D022 HfAl3 (I4/mmm) | WC | DOS within ~0.2 eV of E_F: 0.319 states/eV per atom | mean carrier speed at the Fermi energy: 6.417 10⁵ m/s
fluorite-type CoSi2, +1.5% strain along the [001] axis, no transverse cell relaxation | r²SCAN | DOS within ~0.2 eV of E_F: 0.328 states/eV per atom | mean carrier speed at the Fermi energy: 7.759 10⁵ m/s | free-carrier plasma energy averaged over all directions: 6.453 eV | Drude ħω_p (ab-plane component): 6.420 eV | free-carrier plasma energy in the c direction: 6.521 eV | product of resistivity and electron mean free path, averaged over directions: 9.501 10⁻¹⁶ Ω m² [lab value: unstrained CoSi2 (Fm-3m): plasma energy 5.8 eV (optical)]
NaAu (Fd-3m), on the lattice of NaIn | r²SCAN | DOS within ~0.2 eV of E_F: 0.341 states/eV per atom | mean carrier speed at the Fermi energy: 6.262 10⁵ m/s | free-carrier plasma energy averaged over all directions: 4.257 eV | product of resistivity and electron mean free path, averaged over directions: 20.24 10⁻¹⁶ Ω m²
Zr2HfCN2 (I4/mmm) | GGA-PBEsol | DOS within ~0.2 eV of E_F: 0.255 states/eV per atom | arithmetic mean of the Voigt and Reuss shear moduli: 183.7 GPa | Young's modulus (Voigt–Reuss–Hill average): 447.1 GPa | elastic modulus C11: 502.5 GPa | elastic modulus C12: 182.7 GPa | elastic modulus C13: 108.6 GPa
InAsAlP3 (P3m1) | RPBE (remark: doubtful) | DOS within ~0.2 eV of E_F: 0.158 states/eV per atom
W2BSi (P-6m2) | GGA-PBE | DOS within ~0.2 eV of E_F: 0.621 states/eV per atom | mean carrier speed at the Fermi energy: 3.602 10⁵ m/s
B2 AuZn, at 5 GPa | r²SCAN | DOS within ~0.2 eV of E_F: 0.224 states/eV per atom | mean carrier speed at the Fermi energy: 15.34 10⁵ m/s | free-carrier plasma energy averaged over all directions: 9.762 eV | product of resistivity and electron mean free path, averaged over directions: 8.157 10⁻¹⁶ Ω m²
δ′-NbN (P6_3/mmc) | revTPSS | DOS within ~0.2 eV of E_F: 0.192 states/eV per atom | mean carrier speed at the Fermi energy: 4.516 10⁵ m/s
Sm-type Li, applied [11-20]–[0001] shear of +2.25% | r²SCAN | DOS within ~0.2 eV of E_F: 0.458 states/eV per atom | mean carrier speed at the Fermi energy: 8.508 10⁵ m/s | free-carrier plasma energy averaged over all directions: 6.779 eV | product of resistivity and electron mean free path, averaged over directions: 9.780 10⁻¹⁶ Ω m² | E_strain: 0.178 meV per atom | shear stress: 0.116 GPa [lab value: unstrained Li (Im-3m): plasma energy 6.4 eV (Drude fit to optical data)]
WHfN2 (P-6m2), on the lattice of WMoN2 | GGA-PBEsol | DOS within ~0.2 eV of E_F: 0.187 states/eV per atom | mean carrier speed at the Fermi energy: 3.113 10⁵ m/s | free-carrier plasma energy averaged over all directions: 2.418 eV | Drude ħω_p (ab-plane component): 2.849 eV | product of resistivity and electron mean free path, averaged over directions: 32.53 10⁻¹⁶ Ω m² | in-plane ρλ product: 24.06 10⁻¹⁶ Ω m²
WRu2Al (Fm-3m), using the NbRu2Al cell parameters | r²SCAN | DOS within ~0.2 eV of E_F: 1.313 states/eV per atom | mean carrier speed at the Fermi energy: 2.190 10⁵ m/s
ScNi2Si2 (I4/mmm) | GGA-PBEsol | DOS within ~0.2 eV of E_F: 0.695 states/eV per atom | arithmetic mean of the Voigt and Reuss shear moduli: 64.79 GPa | Young's modulus (Voigt–Reuss–Hill average): 170.7 GPa | elastic modulus C11: 226.7 GPa | elastic modulus C12: 85.21 GPa | elastic modulus C13: 137.1 GPa
AlCu (R-3m) | GGA-PBE | DOS within ~0.2 eV of E_F: 0.329 states/eV per atom | mean carrier speed at the Fermi energy: 9.149 10⁵ m/s
TiCu2In (Fm-3m), using the TiCu2Al cell parameters | WC | DOS within ~0.2 eV of E_F: 0.425 states/eV per atom | mean carrier speed at the Fermi energy: 4.906 10⁵ m/s
cubic ReO3 (Pm-3m), (001)-plane biaxial strain: +2.4% | GGA-PBEsol (remark: doubtful) | DOS within ~0.2 eV of E_F: 0.229 states/eV per atom
AuAg2Sn (P-6m2) | r²SCAN | DOS within ~0.2 eV of E_F: 0.275 states/eV per atom | mean carrier speed at the Fermi energy: 12.09 10⁵ m/s | free-carrier plasma energy averaged over all directions: 8.384 eV | Drude ħω_p (ab-plane component): 8.859 eV | free-carrier plasma energy in the c direction: 7.343 eV | product of resistivity and electron mean free path, averaged over directions: 9.620 10⁻¹⁶ Ω m²
cubic ZrN, at 5 GPa | GGA-PBE | DOS within ~0.2 eV of E_F: 0.314 states/eV per atom | mean carrier speed at the Fermi energy: 10.73 10⁵ m/s
Li3Au (Fm-3m) | r2SCAN+D3(BJ) | DOS within ~0.2 eV of E_F: 0.302 states/eV per atom | mean carrier speed at the Fermi energy: 7.711 10⁵ m/s
NbP (Cmcm) | GGA-PBE | DOS within ~0.2 eV of E_F: 0.531 states/eV per atom | mean carrier speed at the Fermi energy: 4.357 10⁵ m/s
AsAlNP (Pmm2) | GGA-PBEsol | DOS within ~0.2 eV of E_F: 0.201 states/eV per atom | mean carrier speed at the Fermi energy: 6.209 10⁵ m/s | free-carrier plasma energy averaged over all directions: 3.965 eV | product of resistivity and electron mean free path, averaged over directions: 22.05 10⁻¹⁶ Ω m²
TaCu2Ga (Fm-3m) | GGA-PBEsol (remark: doubtful) | DOS within ~0.2 eV of E_F: 0.490 states/eV per atom
TiNbCN (P3m1) | r²SCAN | DOS within ~0.2 eV of E_F: 0.645 states/eV per atom | mean carrier speed at the Fermi energy: 2.457 10⁵ m/s | free-carrier plasma energy averaged over all directions: 3.406 eV | Drude ħω_p (ab-plane component): 3.756 eV | free-carrier plasma energy in the c direction: 2.567 eV | product of resistivity and electron mean free path, averaged over directions: 12.60 10⁻¹⁶ Ω m²
fcc Hf | GGA-PBE | DOS within ~0.2 eV of E_F: 1.494 states/eV per atom | mean carrier speed at the Fermi energy: 4.455 10⁵ m/s
TaAl3 (Cmmm), using the TaW3 cell parameters | LDA | DOS within ~0.2 eV of E_F: 0.454 states/eV per atom | mean carrier speed at the Fermi energy: 6.760 10⁵ m/s
shandite-type Ni3Sn2S2, under uniaxial strain of +1.2% in the [0001] direction | LDA | DOS within ~0.2 eV of E_F: 0.526 states/eV per atom | E_strain: 1.103 meV per atom | stress along the uniaxial loading direction (positive for tension): 1.716 GPa
NiAs-type IrSn | GGA-PBE | DOS within ~0.2 eV of E_F: 0.398 states/eV per atom | mean carrier speed at the Fermi energy: 7.778 10⁵ m/s
L12 Pt3Sn (Pm-3m) | GGA-PBE | DOS within ~0.2 eV of E_F: 0.299 states/eV per atom | mean carrier speed at the Fermi energy: 2.960 10⁵ m/s
α-W, (111) biaxial strain, ε_∥ = +2%, ε_⊥ = 0 | r²SCAN | DOS within ~0.2 eV of E_F: 0.391 states/eV per atom | mean carrier speed at the Fermi energy: 8.150 10⁵ m/s | free-carrier plasma energy averaged over all directions: 7.120 eV | Drude ħω_p (ab-plane component): 7.094 eV | free-carrier plasma energy in the c direction: 7.172 eV | product of resistivity and electron mean free path, averaged over directions: 9.585 10⁻¹⁶ Ω m² [lab value: W (Im-3m): product of resistivity and mean free path 10.1 10⁻¹⁶ Ω m² (film, by Fuchs' model, Fuchs-Sondheimer fit of resistivity against thickness); unstrained W (Im-3m): plasma energy 6.2 eV (295 K, Drude fit), plasma energy 6.4 eV, plasma energy 6.41 eV (Drude fit by eye to infrared optical constants)]
TaMoCN (P3m1) | GGA-PBEsol | DOS within ~0.2 eV of E_F: 0.263 states/eV per atom | mean carrier speed at the Fermi energy: 3.708 10⁵ m/s | free-carrier plasma energy in the c direction: 3.337 eV | product of resistivity and electron mean free path, averaged over directions: 21.89 10⁻¹⁶ Ω m² | in-plane ρλ product: 22.02 10⁻¹⁶ Ω m² | product of resistivity and electron mean free path along the c direction: 21.65 10⁻¹⁶ Ω m²
fluorite-type PtGa2 | WC | DOS within ~0.2 eV of E_F: 0.383 states/eV per atom | mean carrier speed at the Fermi energy: 10.50 10⁵ m/s
AuAg2Pd (P-6m2) | LDA (remark: doubtful) | DOS within ~0.2 eV of E_F: 0.344 states/eV per atom | mean carrier speed at the Fermi energy: 9.391 10⁵ m/s
CoB (Pm-3m) | RPBE | DOS within ~0.2 eV of E_F: 0.452 states/eV per atom | mean carrier speed at the Fermi energy: 2.780 10⁵ m/s | free-carrier plasma energy averaged over all directions: 4.949 eV | product of resistivity and electron mean free path, averaged over directions: 11.39 10⁻¹⁶ Ω m²